Crystal  Space group  Case  Method  Remark  Volume [Å³ per atom]  experiment
Ag3Ga  Pm-3m, #221  -  PBEsol  -  16.4  -
As2Ba3OZn  P4/mmm, #123  under 1 GPa  PBEsol  -  31.3  -
Mo4S7Te  P3m1, #156  -  GFN1-xTB (tight binding)  doubtful: it relaxed to a cell whose proportions differ from the given one's by over 8%  18.0  -
MnSbSr  P4/nmm, #129  under 4.5 GPa  HSE06  -  25.6  -
BaPt3Si  P4/nmm, #129  -  HSE06  -  19.7  -
1T-platinum ditelluride  -  -  revTPSS  -  24.7  volume = 24.43 Å³/atom (diffraction)
Cd3Zn5Te8  R3m  at 4.5 GPa  PBEsol  -  27.9  -
Bi2PbS4  Cmcm, #63  -  PET-MAD-S 1.6 (machine-learned potential)  -  26.5  Bi2PbS4 (Pnma): volume = 25.03 Å³/atom (diffraction)
PRhSm  I4_1md, #109  -  HSE06  -  19.1  -
PdPtSe2O6  P-1  -2% uniaxial strain along [001]  r²SCAN+rVV10  -  15.0  -
GePtTi  P4/nmm, #129  under biaxial strain of +0.75% in the (001) plane  PBEsol  -  18.3  -
Mo3S2Se4  P3m1, #156  -  GFN1-xTB (tight binding)  doubtful: it relaxed to a cell whose proportions differ from the given one's by over 8%  19.8  -
Ge4Pd3Pt  Pm, #6  -  SevenNet-l3i5 (machine-learned potential)  -  16.8  -
Mo3Pt5  P4/mmm  -  HSE06  -  15.0  -
lithium hexafluoromolybdate(IV)  P312, #149  -  r2SCAN  -  10.9  Li2MoF6 (P42/mnm): volume = 11.21 Å³/atom (diffraction)
germanium monotelluride  P6_3/mmc, #194  -  r2SCAN  -  27.2  GeTe (Fm-3m): volume = 26.81 Å³/atom (diffraction)